* tetragonal K2TeBr6 [I4/m]: PET-MAD-S 1.6 (machine-learned potential) volume 34.2 A^3/atom; vs experiment: K2TeBr6 (Fm-3m): volume 34.47 Å³/atom (diffraction)
* trigonal Cu2Co [P-3m1]: EAM (force field) G_Hill 55.75 GPa, Young's modulus (Voigt–Reuss–Hill average) 146.8 GPa, elastic stiffness c11 235.6 GPa, elastic stiffness c12 97.32 GPa, elastic stiffness c13 72.17 GPa, elastic stiffness c33 244.9 GPa
* Ru11Si5 [Pm-3m], on the lattice of Fe11Si5: HISS (remark: doubtful) calculated Eg (direct) 0.635 eV
* monoclinic Li8Se3SO16 [P2]: PBEsol lowest optical-branch frequency at the BZ center (negative for an imaginary mode) 37.26 cm-1, optical absorption threshold at 10 per micron 4.689 eV, reflectivity R(λ = 589 nm) 8.089 %, refractive index at 589 nm 1.795, Im(ñ) at 589 nm 0.000, refractive index at 193 nm 1.982
* RuCoNi2 [Imm2], +0.75% uniaxial strain along [001]: r2SCAN near-Fermi-level density of states (DOS, window half-width ≈ 0.2 eV) 0.901 states/eV per atom, average vF 2.991 10⁵ m/s, near-EF spin polarization -53.68 %, largest single-site spin moment (m_max) 1.880 μB
* triclinic InAl3Sc2N6 [P1]: PBEsol density 4.123 g/cm³, mean nearest-neighbour distance 1.948 Å, lattice parameter a 5.613 Å, unit cell dimension b 5.660 Å, c-axis lattice parameter 5.682 Å, mean bond length between the Sc site and its 4 nearest neighbours 2.086 Å
* Y3Sc2Al2N7 [I4/mmm]: HSE06 calculated Eg (direct) 1.149 eV
* anti-CdI2-type Ti2O [P-3m1], -3% uniaxial strain along [1-100]: r2SCAN volume 12.0 A^3/atom
* trigonal V2NiCoSb4 [P312]: r2SCAN E_f -0.06 eV atom⁻¹
* Zn2CrO4 [C2/c], on the lattice of Zn2WO4: HSE06 largest single-site spin moment (m_max) 1.860 μB
* monoclinic Zn4Ru2Sc3 [C2/m]: HSE06 near-Fermi-level density of states (DOS, window half-width ≈ 0.2 eV) 0.310 states/eV per atom
* rhombohedral GePb10C3 [R3m]: LDA near-Fermi-level density of states (DOS, window half-width ≈ 0.4 eV) 0.477 states/eV per atom
* orthorhombic MoVSi [Pnma]: r2SCAN calculated energy gap 0.00 eV
* Ta2FeIr2CoAl2 [P-4m2]: MVS magnetic moment per atom 0.38 μB per atom
* rhombohedral ordered Hf0.75Ti0.25Se2 [R-3m]: r2SCAN+D3(BJ) optical absorption threshold at 10 per micron 1.493 eV, reflectivity R(λ = 589 nm) 45.09 %, refractive index at 589 nm 3.042, Im(ñ) at 589 nm 2.413, refractive index at 193 nm 1.925, Im(ñ) at 193 nm 1.669
* rhombohedral AlInO3 [R3c], under biaxial strain of -3% in the (10-10) plane, other dimensions fixed: G0W0+BSE BSE refractive index at 589 nm 1.924
* TlICl6 [R-3m]: WC electron effective mass m* 0.51 m_0
* Na4Cu2PSb [Amm2]: PBEsol (remark: doubtful) static dielectric constant 17.8
* tetragonal U3Si: HISS volume 18.7 A^3/atom; vs experiment: volume 19.77 Å³/atom (diffraction)
* monoclinic SnZrHf2S8 [P2]: GW (G₀W₀@PBEsol) calculated energy gap 1.03 eV
* monoclinic TiAg2S3 [Cc]: r2SCAN mean bond length between the Ti site and its 4 nearest neighbours 2.290 Å
* rhombohedral Cr2Ta5 [R-3m], -1.5% biaxial strain parallel to (0001): r2SCAN εzz (z normal to the (0001) plane) 1.548 %
* Nb2CrMn3Co6 [C2/m]: PBEsol near-Fermi-level density of states (DOS, window half-width ≈ 0.4 eV) 0.802 states/eV per atom, near-EF spin polarization 21.10 %, largest single-site spin moment (m_max) 3.050 μB
* orthorhombic Pd2NdSrAs2 [Imm2]: PBEsol magnetic moment per atom 0.52 μB per atom
* LiAlSe2 [I-42d], -0.8% uniaxial strain along [100]: TASK electron effective mass m* 0.40 m_0
* monoclinic W5Ti2 [C2/m], uniaxially strained by +1.6% along [010]: PBEsol volume 15.7 A^3/atom
* hexagonal PtHfSi [P-62m], in the unit cell of TiPtSi: SevenNet-l3i5 (machine-learned potential) incompressibility 274 GPa
* Ba2RuHgN [P4/mmm]: PBEsol near-Fermi-level density of states (DOS, window half-width ≈ 0.2 eV) 0.509 states/eV per atom, G_Hill 30.17 GPa, Young's modulus (Voigt–Reuss–Hill average) 78.28 GPa, elastic stiffness c11 103.5 GPa, elastic stiffness c12 16.28 GPa, elastic stiffness c13 31.46 GPa
* rhombohedral Al2In3P3As2 [R3m]: r2SCAN volume 24.6 A^3/atom
* orthorhombic In2Cu5 [Cccm]: PET-OMat-S (machine-learned potential) lowest optical-branch frequency at the BZ center (negative for an imaginary mode) 32.48 cm-1
* monoclinic RhPd3La4 [Cm], Cm site ordering: PBEsol calculated energy gap 0.00 eV
* monoclinic PtRh6Mg [C2/m]: PET-OMat-S (machine-learned potential) (remark: without LO-TO splitting) highest Γ-point phonon frequency 311 cm-1